{"compound": "MnGeO3", "space_group": "R3c", "system": "-1.2% biaxial strain in the (0001) plane", "observed": "unstrained MnGeO3 (orthopyroxene (enstatite type), Pbca): ordered moment 4.27 μB (for Mn, 1.1 K, second Mn sublattice, neutron diffraction)", "method": "RPBE", "maximum atom-resolved spin moment [μB]": 4.403}
{"compound": "GaBNP", "space_group": "P-6m2, no. 187", "method": "PBE+D3(BJ)", "ρ_calc [g/cm3]": 3.494, "average nearest-neighbor distance [Å]": 1.849, "lattice constant a [Å]": 3.202, "length of lattice vector c [Å]": 6.720, "mean distance between the gallium site and the 3 closest atoms [Å]": 1.849}
{"compound": "PtSi", "space_group": "Fm-3m, no. 225", "system": "under 12 GPa pressure", "observed": "PtSi (Pnma) at ambient pressure: volume 14.79 Å³/atom (diffraction)", "method": "DFT (PBEsol)", "mean atomic volume [Å3/atom]": 15}
{"compound": "galena (PbS)", "system": "uniaxially strained by +2% along [110]", "observed": "unstrained PbS (Fm-3m): volume 26.06 Å³/atom (250 K, diffraction)", "method": "DFT (PBEsol)", "mean atomic volume [Å3/atom]": 26}
{"compound": "BaAlGaO3H2", "space_group": "P-62c, no. 190", "method": "SevenNet-0 (machine-learned potential)", "Hill-averaged shear modulus GH [GPa]": 31.74, "VRH Young's modulus [GPa]": 83.72, "second-order elastic constant C11 [GPa]": 125.0, "second-order elastic constant C12 [GPa]": 84.58, "second-order elastic constant C13 [GPa]": 47.17, "second-order elastic constant C33 [GPa]": 101.4}
{"compound": "Fe6PtPd", "space_group": "P4/mmm, no. 123", "system": "shear strain of +1.2% between the [100] and [001] directions", "method": "DFT (PBEsol)", "magnetic moment per atom [Bohr magnetons per atom]": 2.1}
{"compound": "Ag4S3", "space_group": "R-3m, no. 166", "system": "keeping the Ag4Se3 lattice", "method": "WC", "density of electronic states g(E) within roughly 0.2 eV on either side of the Fermi level [states/eV per atom]": 0.752}
{"compound": "sulvanite Cu3NbS4", "space_group": "P-43m, no. 215", "system": "uniaxially strained by -1% along [001]", "method": "HSEsol", "computed band gap [eV]": 2.6}
{"compound": "WMoSe4", "space_group": "P-6m2, no. 187", "method": "DFT-LDA", "remark": "doubtful: it includes the strain energy of another functional's geometry", "formation enthalpy [eV per atom]": -0.7}
{"compound": "Mn3V2P4", "space_group": "P63/mmc, no. 194", "method": "DFT (PBE)", "mean atomic volume [Å3/atom]": 14}
{"compound": "Bi-IV", "space_group": "Cmce, no. 64", "system": "under biaxial strain of -0.8% in the (001) plane", "method": "DFT (PBEsol)", "density of electronic states g(E) within roughly 0.2 eV on either side of the Fermi level [states/eV per atom]": 0.563, "strain energy [meV/atom]": 1.075, "average in-plane stress (tensile positive) [GPa]": -0.582}
{"compound": "BiSb3Se4Te2", "system": "sheet, both in-plane lattice constants changed by -0.8%", "method": "DFT (PBEsol)", "ionization potential (IP) [eV]": 5.6}
{"compound": "SnGe", "space_group": "I212121, no. 24", "system": "under biaxial strain of -1.6% in the (001) plane", "method": "DFT (PBEsol)", "density of electronic states g(E) within roughly 0.2 eV on either side of the Fermi level [states/eV per atom]": 0.057, "strain energy [meV/atom]": 4.205, "average in-plane stress (tensile positive) [GPa]": -1.432}
{"compound": "Hf4Ti3N7", "space_group": "C2/m, no. 12", "method": "DFT (PBEsol)", "formation enthalpy [eV per atom]": -2.0}
{"compound": "MnPtPd2Co4", "space_group": "Pmmm, no. 47", "method": "MACE-MPA-0 (machine-learned potential)", "mean atomic volume [Å3/atom]": 13}
{"compound": "ZrGeSi2O8", "space_group": "P1, no. 1", "method": "MACE-MPA-0+D3(BJ) (machine-learned potential)", "Hill-averaged shear modulus GH [GPa]": 18.51, "VRH Young's modulus [GPa]": 36.48, "maximum zone-centre vibrational frequency of the computational cell [1/cm]": 1047, "energy relative to the C2 ordering with 100% unlike pairs [meV/atom]": -4.669}
{"compound": "ZrCrS2", "space_group": "Pmm2", "method": "MACE-MPA-0 (machine-learned potential)", "remark": "not the ground state; without LO-TO splitting", "top zone-centre optical mode [1/cm]": 324}
{"compound": "SrAl2HfO6", "space_group": "P4/mmm, no. 123", "method": "MACE-MPA-0 (machine-learned potential)", "mean atomic volume [Å3/atom]": 10}
{"compound": "LiAgIn2Te4", "space_group": "I-4", "method": "WC", "directional harmonic mean hole mass ⟨1/mh*⟩⁻¹ [m_0]": 0.228}
{"compound": "InGaAl2N4", "space_group": "Cm, no. 8", "method": "DFT (PBE)", "ρ_calc [g/cm3]": 5.037, "average nearest-neighbor distance [Å]": 1.938, "lattice constant a [Å]": 10.78, "b [Å]": 3.242, "length of lattice vector c [Å]": 5.644, "β angle of the conventional unit cell [°]": 100.1}
{"compound": "TiTaAl2", "space_group": "Pmmm, no. 47", "system": "under 3 GPa pressure", "method": "DFT (PBE)", "mean atomic volume [Å3/atom]": 16}
{"compound": "Pb3ZrTi2O9", "space_group": "Pm, no. 6", "method": "HSE06 hybrid DFT", "computed band gap [eV]": 3.3}
{"compound": "Ga5Sb4Bi", "space_group": "Cm", "method": "PET-OMat-S (machine-learned potential)", "remark": "without LO-TO splitting", "top zone-centre optical mode [1/cm]": 210}
{"compound": "Ga3B2P3Sb2", "space_group": "R3m, no. 160", "system": "under 4 GPa pressure", "method": "DFT (PBE)", "mean atomic volume [Å3/atom]": 19}